First-principles data

We ran DFT (PBE) on LaAgO2 in P-6m2 and found that its calculated E$_{gap}$ is 0.00 eV.
When Al1 Mg14 Sb1 in P$\bar{6}$m2, no. 187 is calculated with DFT-LDA, the calculated E$_{gap}$ is 0.00 eV.
When LaRh3Si2 in P6/mmm is calculated with DFT-LDA, the E$_f$ is -1.03 eV/atom.
When Ge1 Hf1 Si3 Ti3 in Pm, no. 6 (+3.6% (010) biaxial strain) is calculated with PET-OMAD-S (machine-learned potential), the energy relative to the unstrained structure is 27.22 meV per atom and the average in-plane stress (tensile positive) is 7.387 GPa.
We ran r2SCAN meta-GGA on AlB2-type niobium diboride in P6/mmm, no. 191 ([0001] axis strained uniaxially by +1%) and found that its volume per atom is 9.3 Å3/atom.
When As4 Hf1 Ir3 Rh3 in Amm2, no. 38 (-1% (100) biaxial strain) is calculated with DFT (PBE), the calculated E$_{gap}$ is 0.00 eV.
We ran PBE+U on Mn1 O4 V1 in Imma, no. 74 and found that its maximum site-projected spin moment is 3.820 μB.
We ran r2SCAN meta-GGA on SrPbNb2O6 in P4/mmm and found that its D(E) averaged from about 0.2 eV below to about 0.2 eV above E$_F$ is 0.315 states/eV per atom.
We ran DFT (PBE) on Pd3Bi2Se2 in C2/m (+2% biaxial strain in the (100) plane, other dimensions held) and found that its mean nearest-neighbour (NN) spacing is 2.609 Å, its shortest bond length from Se to its first coordination sphere is 2.488 Å and its largest Se–ligand distance in the first coordination shell is 2.489 Å.
We ran r2SCAN meta-GGA on Cd2 Mg1 S3 in Cmc2$_1$, no. 36 and found that its calculated E$_{gap}$ is 2.31 eV.
When BaSrZr2O6 in Pm is calculated with rigid-ion Morse (force field) (remark: doubtful), the lowest zone-center optical phonon frequency (negative if imaginary) is -25.28 cm-1.
When a 2D sheet of Br1 P1 Ti1 (uniaxial strain ε$_{yy}$ = +1.5%, y in-plane and ⊥ shortest lattice vector) is calculated with DFT (PBEsol), the lattice parameter a is 3.492 Å, the lattice parameter b is 4.886 Å, the mean nearest-neighbour (NN) spacing is 2.484 Å, the distance between the outermost atomic planes is 5.475 Å, the shortest bond length from P to its first coordination sphere is 2.435 Å and the largest P–ligand distance in the first coordination shell is 2.443 Å.
When Cu1 In1 in Pm$\bar{3}$m, no. 221 (at the lattice parameters of AgIn) is calculated with PBE+D3, the calculated E$_{gap}$ is 0.00 eV.
We ran WC on Cu1 Pb1 Pd2 in P$\bar{6}$m2, no. 187 (4 GPa) and found that its D(E) averaged from about 0.2 eV below to about 0.2 eV above E$_F$ is 0.565 states/eV per atom.
As measured, unstrained SiO2 (P42/mnm) has an optical gap of 8.75 eV (single crystal, 290 K, optical absorption threshold). We ran r2SCAN meta-GGA on high quartz (silica) (+3% (0001) biaxial strain) and found that its calculated smallest direct gap is 6.373 eV.
When Ge1 S4 Se4 Si1 Sn2 in C2, no. 5 is calculated with DFT (PBEsol), the hole effective mass (harmonic mean over directions) is 0.662 m₀.
We ran HSE06@PBE on Br6 Cs1 K1 Pb2 in P4/mmm, no. 123 and found that its calculated E$_{gap}$ is 2.13 eV.
When Ca4P2O in I4/mmm (+1.5% biaxial strain in the (110) plane) is calculated with DFT-LDA, the perpendicular strain ε$_⊥$ along the (110) normal is -0.901 %.
When a 2D sheet of yttrium oxychloride (at the lattice parameters of BiOCl) is calculated with DFT (PBE), the calculated E$_{gap}$ is 4.89 eV.
When Ag2 H2 O1 Se1 in Pm, no. 6 is calculated with DFT-LDA (remark: doubtful: it relaxed to a cell whose proportions differ from the given one's by over 8%), the lowest zone-center optical phonon frequency (negative if imaginary) is 55.56 cm-1.
We ran DFT (PBE) on CrN in P-6m2 (+2.4% biaxial strain in the (11-20) plane) and found that its perpendicular strain ε$_⊥$ along the (11$\bar{2}$0) normal is -1.033 %.
When B2NP in R3m (-0.8% biaxial strain in the (0001) plane) is calculated with GFN1-xTB (tight binding), the volume per atom is 8.9 Å3/atom.
When C4 Si3 W1 in P3m1, no. 156 (+1.5% (0001) biaxial strain) is calculated with GFN1-xTB (tight binding), the D(E) averaged from about 0.4 eV below to about 0.4 eV above E$_F$ is 0.211 states/eV per atom.
We ran DFT (PBE) on yttrium hexaboride in Pm$\bar{3}$m, no. 221 and found that its volume per atom is 9.8 Å3/atom.